First-principles data

| compound | symmetry | case | experiment | method | result |
|---|---|---|---|---|---|
| RbNaCoH5 | Pmmm, orthorhombic | - | - | HSE06 | theoretical smallest direct band-gap energy Eg,dir 2.86 eV |
| SnGeTeI2 | P3m1, trigonal | - | - | r²SCAN+rVV10 | net magnetic moment μ 0.0 μB/atom |
| Hg2SiSe4 | I-4, tetragonal | - | - | r²SCAN+rVV10 | conduction-band density of states effective mass 0.15 m_e; smallest principal value of the conduction-band effective mass tensor 0.14 m_e; electron effective mass in the heaviest direction 0.18 m_e; energy separation to the next conduction band at the CBM 1.15 eV; m*_DOS,h 1.90 m_e; mh* along the lightest direction 0.62 m_e |
| rhombohedral LaAlO3 | R-3c | temperature: 300, grain: 20 | thermal conductivity 11.5 W/(m K) (295 K, dc heated bar) | Boltzmann equation in PBEsol | isotropic average of κph at T = 300 K from the Peierls-Boltzmann equation at the PBEsol level 8.01 W/(m·K); lowest directional κL at 300 K from the PBEsol phonon Boltzmann transport equation 7.36 W/(m·K); lattice thermal conductivity anisotropy κ_max/κ_min at 300 K (PBEsol, BTE) 1.27; phonon ⟨Γ/ω⟩ at 300 K (PBEsol, BTE) 2.3 %; relative contribution of phonon coherences to the lattice thermal conductivity at 300 K (BTE, PBEsol) 9 %; directionally averaged κL at 300 K for 20 nm grains from the PBEsol phonon BTE 5.77 W/(m·K) |
| LaBi2S4Br | C2/m, monoclinic | - | - | r²SCAN+rVV10 | formation energy from the elements -1.1 eV atom⁻¹ |
| PaRhP | P-6m2, hexagonal | - | - | r²SCAN | net magnetic moment μ 0.0 μB/atom |
| AgBiS2 | P4/nmm, tetragonal | - | AgBiS2 (phase not stated): formation enthalpy -118.6 kJ/mol (298 K, EMF) | r²SCAN | formation energy from the elements -0.2 eV atom⁻¹ |
| kieserite (MgSO4·H2O) | - | - | - | HSE06 | theoretical smallest direct band-gap energy Eg,dir 7.77 eV |
| Pt2Ge6Ir2S7 | Pbcn | - | - | a learned potential, on a structure that the potential relaxed and DFT didn't | mean atomic volume of the structure optimised with a machine-learned potential and not with DFT 17.46 Å^3/atom; MLIP formation energy (MLIP-relaxed structure, no DFT relaxation) -0.571 eV atom⁻¹; machine-learned force field energy above the hull of competing phases (MLFF-optimised geometry, not optimised by DFT) 22 meV per atom |
| AlB2-type LuB2 | P6/mmm | - | - | r²SCAN | K0 183 GPa |
| ThRh2Si2 | I4/mmm, tetragonal | - | - | rev-vdW-DF2 | ρ 9.62 g cm⁻³; energy relative to competing phases -57 meV per atom; density of states at the Fermi level 0.57 per eV per atom |
| Ta2O3F4 | P4/m, tetragonal | - | - | HSE06 | ε_inf 2.76; lowest zone-center optical phonon frequency 49 cm⁻¹; max. Gamma-point phonon frequency (incl. LO/TO splitting) 984 cm⁻¹ |
| CsPbF3 | P4mm, tetragonal | - | CsPbF3 (Pm-3m): density 6 g/cm³ | r²SCAN+rVV10 | ρ 6.03 g cm⁻³; atomisation energy per atom 4.04 eV atom⁻¹ |
| RbBrO3 | R3m | - | - | HSE06 | theoretical smallest direct band-gap energy Eg,dir 5.24 eV |
| Ag2ZnCl4 | I-42m, tetragonal | - | - | DD-r²SCANH with spin-orbit coupling | DD-r2SCANH minimum direct gap minus fundamental gap 0.00 eV |
| HgZnGeS4 | I-4, tetragonal | - | - | r²SCAN | ρ 4.90 g cm⁻³; energy relative to competing phases 26 meV per atom |
| SbSBr | P21/m, monoclinic | - | - | r²SCAN+D4 | net magnetic moment μ 0.0 μB/atom |
| Sr2ZnAlGe2 | P-6m2, hexagonal | - | - | r²SCAN | V/N 25 Å^3/atom |
| Hg3SO4 | C2, monoclinic | - | - | r²SCAN+rVV10 | net magnetic moment μ 0.0 μB/atom |
| Sr4NiPdAg2 | P-6m2 | - | - | r²SCAN | formation energy from the elements -0.2 eV atom⁻¹ |
| Y2SiCl2 | R-3m | temperature: 600, bands: hse06, carriers: electrons, doping: 20 | - | strained cells' levels (r²SCAN, without spin-orbit coupling) | conduction-band deformation potential 2.3 eV |
| ordered CsHg0.5Cd0.5Br3 | P-3m1, trigonal | - | - | r²SCAN+rVV10 | net magnetic moment μ 0.0 μB/atom |
| KNi2S3 | P-3m1, trigonal | - | - | r²SCAN | net magnetic moment μ 0.0 μB/atom |
| Li3Cu2P2 | P-4m2, tetragonal | - | - | PBEsol | ρ 4.01 g cm⁻³; density of states at the Fermi level 0.28 per eV per atom |